How well do first-principles methods describe monoclinic Li3GaF6?

Volume. Calculations give 10 Å³/atom with DFT (r2SCAN). Experiment gives 10.22 Å³/atom (293 K, diffraction).